Calculated properties

compound, symmetry, case, method, remark, top zone-centre optical mode [cm-1], observed
Mg2Sc2Cu, "I4/mmm, no. 139", -1.5% axial strain along [100] at fixed cross-section, SevenNet-0 (machine-learned potential), without LO-TO splitting, 215, -
Hg4STe3, "P3m1, no. 156", -, Stillinger-Weber (force field), without LO-TO splitting, 315, -
Sc2SbTe, "R-3m, no. 166", cell parameters taken from Sc2SbSe, SOGGA, without LO-TO splitting, 277, -
hexagonal Sb2Te, "P-3m1, no. 164", +2% (0001) biaxial strain, rVV10, without LO-TO splitting, 155, "Sb2Te (P-3m1): highest zone-centre phonon 162 cm⁻¹ (film, Raman at room temperature)"
WTa2Ru5, "Fmm2, no. 42", -, DFT-PBEsol, without LO-TO splitting, 249, -
TaRuNiAl, "P4mm, no. 99", -, DFT-PBEsol, without LO-TO splitting, 325, -
Zr2PtPd, Amm2, -, DFT-HSE06, without LO-TO splitting, 190, -
TiPtCu4, "F-43m, no. 216", sheared by +1.5% between the [110] and [001] axes, DFT-r2SCAN, without LO-TO splitting, 386, -
GaAl3BAs5, "R3m, no. 160", -0.75% (0001) biaxial strain, DFT-r2SCAN, without LO-TO splitting, 642, -
BaWAs3, "C2/m, no. 12", under an applied pressure of 4.5 GPa, DFT-PBEsol, without LO-TO splitting, 304, -
MgCu4P2, "P42/mnm, no. 136", "(001) biaxial strain, ε∥ = -2.4%, ε⊥ = 0", SevenNet-0 (machine-learned potential), without LO-TO splitting, 383, -
Au2Ag3, "Immm, no. 71", -, DFT-PBEsol, without LO-TO splitting, 161, -
Cu2MgSiSeTe3, "Cm, no. 8", -, DFT-PBEsol, without LO-TO splitting, 365, -
ZrRuSn, "P-62m, no. 189", -, DFT-PBEsol, without LO-TO splitting, 226, -
AlNbO4, I-4m2, -1% biaxial strain in the (001) plane, DFT-PBEsol, without LO-TO splitting, 727, -
FeCu4S4, I-42m, at 1.5 GPa, PET-OMat-S (machine-learned potential), without LO-TO splitting, 342, -
VTiGe4, "C2/m, no. 12", -, DFT-r2SCAN, without LO-TO splitting, 260, -
PtAu3, "P4/mmm, no. 123", cell parameters taken from NiAu3, MACE-MPA-0 (machine-learned potential), without LO-TO splitting, 181, -
TiAu2Ga, "P63/mmc, no. 194", -, SevenNet-l3i5 (machine-learned potential), without LO-TO splitting, 189, -
Cu4AgIn, "C2/m, no. 12", cell parameters taken from Au4AgIn, MACE-MPA-0 (machine-learned potential), without LO-TO splitting, 126, -
NiO2F2, P-1, -2.4% uniaxial strain along [010], rVV10, without LO-TO splitting, 1183, -
MgCd5S4Te2, "P1, no. 1", -, DFT-HSE06, without LO-TO splitting, 327, -
MnRuBi4, "P2/m, no. 10", -, MACE-MPA-0 (machine-learned potential), not the ground state; without LO-TO splitting, 182, -
YCo2P2, "I4/mmm, no. 139", -, SevenNet-l3i5 (machine-learned potential), without LO-TO splitting, 370, -
hexagonal-diamond Ge, "P63/mmc, no. 194", -, SevenNet-l3i5 (machine-learned potential), without LO-TO splitting, 220, "highest zone-centre phonon 299 cm⁻¹ (4-layer polytype, powder, Raman)"
TaNi5, "P-62m, no. 189", -, DFT-PBEsol, without LO-TO splitting, 298, -
Cu2HgPbTe4, "I-42m, no. 121", -, DFT-PBEsol, without LO-TO splitting, 178, -
Sn2SSe, "I41/amd, no. 141", under an applied pressure of 2 GPa, DFT-HSE06, without LO-TO splitting, 173, -
CaZr2SeO8, "Cmmm, no. 65", cell parameters taken from CaZr2TeO8, HISS, without LO-TO splitting, 774, -
NbW5Mo2, "I4/mmm, no. 139", -, PET-OMAD-S (machine-learned potential), without LO-TO splitting, 259, -
GaB3Sb3As, "Pmm2, no. 25", -, DFT-PBEsol, without LO-TO splitting, 605, -
Sc2RuCo, "P4/mmm, no. 123", -, PET-OMAD-S (machine-learned potential), without LO-TO splitting, 310, -